{"compound": "Ti2CoAg", "space_group": "I4/mmm", "method": "PET-OMat-S (machine-learned potential)", "Hill-averaged shear modulus G_H [GPa]": 39.89, "E_Hill [GPa]": 107.3, "second-order elastic constant C11 [GPa]": 148.0, "second-order elastic constant C12 [GPa]": 103.3, "second-order elastic constant C13 [GPa]": 98.54, "second-order elastic constant C33 [GPa]": 143.8}
{"compound": "CrPtF6", "space_group": "P-1", "system": "on the lattice of CuPtF6", "method": "PBEsol", "Hill-averaged shear modulus G_H [GPa]": 26.44, "E_Hill [GPa]": 65.61, "ν (Hill average)": 0.241, "longitudinal sound speed in the polycrystalline material [km/s]": 3.564, "polycrystalline transverse sound velocity [km/s]": 2.083, "Debye temperature from elastic wave velocities [K]": 298.0}
{"compound": "CsBaH3", "space_group": "Pm-3m", "method": "SevenNet-0 (machine-learned potential)", "Hill-averaged shear modulus G_H [GPa]": 9.70, "E_Hill [GPa]": 23.43, "second-order elastic constant C11 [GPa]": 25.74, "second-order elastic constant C12 [GPa]": 7.15, "second-order elastic constant C44 [GPa]": 9.98, "ν (Hill average)": 0.207}
{"compound": "BaCo2Si2", "space_group": "I4/mmm", "method": "PET-OMat-S (machine-learned potential)", "Hill-averaged shear modulus G_H [GPa]": 48.77, "E_Hill [GPa]": 120.2, "second-order elastic constant C11 [GPa]": 154.0, "second-order elastic constant C12 [GPa]": 50.65, "second-order elastic constant C13 [GPa]": 45.12, "second-order elastic constant C33 [GPa]": 100.3}
{"compound": "Ca2TaCo4Si3", "space_group": "P-4m2", "system": "on the lattice of Ca2TaIr4Si3", "method": "SevenNet-0 (machine-learned potential)", "Hill-averaged shear modulus G_H [GPa]": 27.87, "E_Hill [GPa]": 71.98, "second-order elastic constant C11 [GPa]": 107.5, "second-order elastic constant C12 [GPa]": 41.61, "second-order elastic constant C13 [GPa]": 42.37, "second-order elastic constant C33 [GPa]": 65.44}
{"compound": "SrMgSn2O6", "space_group": "R3", "method": "MACE-MPA-0 (machine-learned potential)", "Hill-averaged shear modulus G_H [GPa]": 56.07, "E_Hill [GPa]": 144.9, "second-order elastic constant C11 [GPa]": 246.5, "second-order elastic constant C12 [GPa]": 111.1, "second-order elastic constant C13 [GPa]": 56.69, "second-order elastic constant C33 [GPa]": 153.0}
{"compound": "HfZr2TiN2", "space_group": "Pm", "method": "SevenNet-l3i5 (machine-learned potential)", "Hill-averaged shear modulus G_H [GPa]": 32.31, "E_Hill [GPa]": 91.31, "ν (Hill average)": 0.413, "longitudinal sound speed in the polycrystalline material [km/s]": 5.245, "polycrystalline transverse sound velocity [km/s]": 2.017, "Debye temperature from elastic wave velocities [K]": 274.8}
{"compound": "Ca2Ag", "space_group": "I4/mmm", "method": "PET-OMAD-S (machine-learned potential)", "Hill-averaged shear modulus G_H [GPa]": 13.78, "E_Hill [GPa]": 35.50, "total-energy difference E − E_I4/mcm [meV/atom]": 25.51, "ν (Hill average)": 0.288, "longitudinal sound speed in the polycrystalline material [km/s]": 3.634, "polycrystalline transverse sound velocity [km/s]": 1.983}
{"compound": "double perovskite Ba2MoNiO6", "method": "PBEsol", "remark": "not the ground state", "Hill-averaged shear modulus G_H [GPa]": 74.49, "E_Hill [GPa]": 191.4, "second-order elastic constant C11 [GPa]": 226.9, "second-order elastic constant C12 [GPa]": 108.8, "second-order elastic constant C44 [GPa]": 87.01, "largest local magnetic moment (spin contribution) [μB]": 1.559, "observed": "ordered moment = 2.04 μB (for Ni, neutron powder diffraction)"}
{"compound": "CaTiN2O8", "space_group": "P-3", "method": "MACE-MPA-0 (machine-learned potential)", "Hill-averaged shear modulus G_H [GPa]": 30.58, "E_Hill [GPa]": 80.38, "second-order elastic constant C11 [GPa]": 137.8, "second-order elastic constant C12 [GPa]": 36.26, "second-order elastic constant C13 [GPa]": 48.43, "second-order elastic constant C33 [GPa]": 108.5}
{"compound": "Ti2Ta3Si4", "space_group": "P2_1/c", "method": "PET-OMat-S (machine-learned potential)", "Hill-averaged shear modulus G_H [GPa]": 94.79, "E_Hill [GPa]": 240.1, "ν (Hill average)": 0.266, "longitudinal sound speed in the polycrystalline material [km/s]": 5.832, "polycrystalline transverse sound velocity [km/s]": 3.291, "Debye temperature from elastic wave velocities [K]": 434.1}
{"compound": "Ti8Fe3Ag", "space_group": "P4/mmm", "method": "PET-OMat-S (machine-learned potential)", "Hill-averaged shear modulus G_H [GPa]": 60.65, "E_Hill [GPa]": 158.0, "second-order elastic constant C11 [GPa]": 259.0, "second-order elastic constant C12 [GPa]": 59.78, "second-order elastic constant C13 [GPa]": 91.62, "second-order elastic constant C33 [GPa]": 196.9}
{"compound": "NiCu4S5", "space_group": "I-4", "method": "MACE-MPA-0 (machine-learned potential)", "Hill-averaged shear modulus G_H [GPa]": 21.18, "E_Hill [GPa]": 58.06, "second-order elastic constant C11 [GPa]": 97.91, "second-order elastic constant C12 [GPa]": 60.06, "second-order elastic constant C13 [GPa]": 67.14, "second-order elastic constant C33 [GPa]": 88.64}
{"compound": "XeC2O4F2", "space_group": "C2/m", "method": "r²SCAN+D3(BJ)", "Hill-averaged shear modulus G_H [GPa]": 3.29, "E_Hill [GPa]": 8.80, "ν (Hill average)": 0.339}
{"compound": "ZrGaZn2", "space_group": "I4/mmm", "method": "PET-OMAD-S (machine-learned potential)", "Hill-averaged shear modulus G_H [GPa]": 25.85, "E_Hill [GPa]": 71.00, "second-order elastic constant C11 [GPa]": 140.8, "second-order elastic constant C12 [GPa]": 88.35, "second-order elastic constant C13 [GPa]": 79.88, "second-order elastic constant C33 [GPa]": 93.49}
{"compound": "RbN3", "space_group": "R-3m", "method": "PBEsol", "Hill-averaged shear modulus G_H [GPa]": 3.90, "E_Hill [GPa]": 10.82, "second-order elastic constant C11 [GPa]": 19.59, "second-order elastic constant C12 [GPa]": 9.49, "second-order elastic constant C13 [GPa]": 14.44}
{"compound": "V6CuCo", "space_group": "Pm-3", "method": "SevenNet-l3i5 (machine-learned potential)", "Hill-averaged shear modulus G_H [GPa]": 58.31, "E_Hill [GPa]": 158.9, "second-order elastic constant C11 [GPa]": 267.2, "second-order elastic constant C12 [GPa]": 156.3, "second-order elastic constant C44 [GPa]": 60.33, "ν (Hill average)": 0.363}
{"compound": "BaMgTe2", "space_group": "P4/mmm", "method": "PET-OMAD-S (machine-learned potential)", "Hill-averaged shear modulus G_H [GPa]": 19.10, "E_Hill [GPa]": 49.29, "second-order elastic constant C11 [GPa]": 65.63, "second-order elastic constant C12 [GPa]": 38.20, "second-order elastic constant C13 [GPa]": 14.10, "second-order elastic constant C33 [GPa]": 88.12}
{"compound": "TiGeO4", "space_group": "Cmmm", "method": "r2SCAN", "Hill-averaged shear modulus G_H [GPa]": 132.8, "E_Hill [GPa]": 336.4, "polycrystalline transverse sound velocity [km/s]": 5.081, "Debye temperature from elastic wave velocities [K]": 782.9}
{"compound": "BaCuO6I", "space_group": "P-31c", "method": "SevenNet-l3i5 (machine-learned potential)", "Hill-averaged shear modulus G_H [GPa]": 34.09, "E_Hill [GPa]": 89.57, "highest Gamma-point phonon wavenumber of the calculated cell [cm-1]": 635.7, "configurational energy (P312 ordering taken as zero) [meV/atom]": -0.066, "ν (Hill average)": 0.314, "longitudinal sound speed in the polycrystalline material [km/s]": 4.970}
{"compound": "Cs2ZnS2", "space_group": "Ibam", "method": "PET-OMAD-S (machine-learned potential)", "Hill-averaged shear modulus G_H [GPa]": 8.13, "E_Hill [GPa]": 21.67, "ν (Hill average)": 0.333, "longitudinal sound speed in the polycrystalline material [km/s]": 2.765, "polycrystalline transverse sound velocity [km/s]": 1.383, "Debye temperature from elastic wave velocities [K]": 147.2}
{"compound": "Zn2Si2SbPAs2", "space_group": "C2", "method": "PET-OMAD-S (machine-learned potential)", "Hill-averaged shear modulus G_H [GPa]": 40.30, "E_Hill [GPa]": 101.4, "ν (Hill average)": 0.258, "longitudinal sound speed in the polycrystalline material [km/s]": 5.163, "polycrystalline transverse sound velocity [km/s]": 2.948, "Debye temperature from elastic wave velocities [K]": 348.5}
{"compound": "BaSrSc4O8", "space_group": "P1", "method": "MACE-MPA-0 (machine-learned potential)", "Hill-averaged shear modulus G_H [GPa]": 19.06, "E_Hill [GPa]": 49.83, "ν (Hill average)": 0.307, "longitudinal sound speed in the polycrystalline material [km/s]": 4.483, "polycrystalline transverse sound velocity [km/s]": 2.366, "Debye temperature from elastic wave velocities [K]": 297.4}
{"compound": "In3P2As", "space_group": "Immm", "method": "SevenNet-l3i5 (machine-learned potential)", "Hill-averaged shear modulus G_H [GPa]": 25.59, "E_Hill [GPa]": 68.33, "ν (Hill average)": 0.335, "longitudinal sound speed in the polycrystalline material [km/s]": 4.146, "polycrystalline transverse sound velocity [km/s]": 2.064, "Debye temperature from elastic wave velocities [K]": 245.4}